DFT results

rhombohedral NiV3Ta2 (R-3m, No. 166) by HSE06 hybrid DFT → atomic volume 14 Å³/atom
tetragonal CuLuS2 (P-421m, No. 113) by HSE06 hybrid DFT → atomic volume 20 Å³/atom; vs expt.: CuLuS2 (Pnma): volume 20.06 Å³/atom (diffraction)
Pb2P2Te5 (P-3m1) by r2SCAN+rVV10+SOC → atomic volume 29 Å³/atom
orthorhombic Hg4S3Te (Pmn21, No. 31) by Stillinger-Weber (force field) → atomic volume 27 Å³/atom